trigonal BaCaCu2Ag2 [No. 164]; DFT-HSE06; enthalpy of formation: -0.15 eV atom⁻¹
hexagonal Ta4AuC2As [No. 187]; SCAN; enthalpy of formation: -0.56 eV atom⁻¹
orthorhombic BaSnO3 [No. 63]; SevenNet-l3i5 (machine-learned potential); enthalpy of formation: -2.07 eV atom⁻¹
SnGe2SeTe2 [P3m1]; rVV10; enthalpy of formation: -0.23 eV atom⁻¹
cubic LiCu3TiSe4 [No. 215]; r²SCAN+SOC; enthalpy of formation: -0.83 eV atom⁻¹
cubic RuCoGaGe [No. 216]; DFT-PBEsol; enthalpy of formation: -0.25 eV atom⁻¹
rhombohedral In3AlPAs3 [No. 160]; PBEsol+SOC (remark: doubtful: it includes the strain energy of another functional's geometry); enthalpy of formation: -0.24 eV atom⁻¹
monoclinic LiCu2VSe3S [No. 8]; DFT (LDA); enthalpy of formation: -0.67 eV atom⁻¹
monoclinic Rb3Bi3Te2SSe3 [No. 8]; r²SCAN+rVV10; enthalpy of formation: -0.85 eV atom⁻¹
Ca2AuO2Br [R-3m]; DFT (LDA); enthalpy of formation: -2.40 eV atom⁻¹
tetragonal SrCaSb [No. 139]; r²SCAN+rVV10; enthalpy of formation: -1.13 eV atom⁻¹
cubic ZrAgZn2 [No. 216]; DFT-HSE06; enthalpy of formation: -0.14 eV atom⁻¹
Ta3NbSe8 [R-3m]; r²SCAN+D3(BJ); enthalpy of formation: -0.92 eV atom⁻¹
Au2Ni2AsP [P4mm]; AM05 (remark: doubtful: it includes the strain energy of another functional's geometry); enthalpy of formation: -0.09 eV atom⁻¹
tetragonal LaTi2Ge4 [No. 139]; DFT-HSE06 (remark: doubtful: it includes the strain energy of another functional's geometry); enthalpy of formation: -0.51 eV atom⁻¹
Na2PtBr6 [R-3]; DFT-r2SCAN (remark: doubtful: it includes the strain energy of another functional's geometry); enthalpy of formation: -1.15 eV atom⁻¹; vs measured: Na2PtBr6 (phase not stated): formation enthalpy -221.8 kcal/mol (298 K)
Cu3AsS4 [I-42m]; r²SCAN+rVV10; enthalpy of formation: -0.34 eV atom⁻¹; vs measured: Cu3AsS4 (Pmn21): formation enthalpy -172.2 kJ/mol (powder, 298 K, EMF)
monoclinic TiRhCu [No. 15]; DFT-PBEsol; enthalpy of formation: -0.47 eV atom⁻¹
RbGaF3 [P-1]; PET-MAD-S 1.6 (machine-learned potential); enthalpy of formation: -2.81 eV atom⁻¹
tetragonal ScMnPt2 [No. 139]; AM05 (remark: doubtful: it includes the strain energy of another functional's geometry); enthalpy of formation: -0.73 eV atom⁻¹
PtNiSi [P42/mmc]; DFT-PBEsol; enthalpy of formation: -0.58 eV atom⁻¹
orthorhombic Ca3GeF2 [No. 63]; optB86b-vdW (remark: doubtful: it includes the strain energy of another functional's geometry); enthalpy of formation: -2.34 eV atom⁻¹
tetragonal BaCu2Bi2 [No. 129]; OFR2; enthalpy of formation: -0.37 eV atom⁻¹
trigonal Ta2NbV2N5 [No. 156]; r²SCAN+SOC; enthalpy of formation: -1.28 eV atom⁻¹
monoclinic Na3Li2InO4 [No. 5]; DFT-PBEsol; enthalpy of formation: -1.44 eV atom⁻¹
hexagonal CsLuSe2 [No. 194]; DFT-PBEsol; enthalpy of formation: -1.69 eV atom⁻¹
monoclinic In4S5Te [No. 12]; DFT (LDA) (remark: doubtful: it includes the strain energy of another functional's geometry); enthalpy of formation: -0.44 eV atom⁻¹
monoclinic CuCdGaS3 [No. 8]; DFT-r2SCAN; enthalpy of formation: -0.74 eV atom⁻¹
hexagonal TiCuAg [No. 194]; DFT-PBEsol; enthalpy of formation: -0.02 eV atom⁻¹
RhCu3Al4 [P4/mmm]; DFT-PBEsol; enthalpy of formation: -0.42 eV atom⁻¹
tetragonal K2CdSiSe4 [No. 82]; r²SCAN+D3(BJ); enthalpy of formation: -1.02 eV atom⁻¹
Zr2GaN [P63/mmc]; DFT-r2SCAN; enthalpy of formation: -1.28 eV atom⁻¹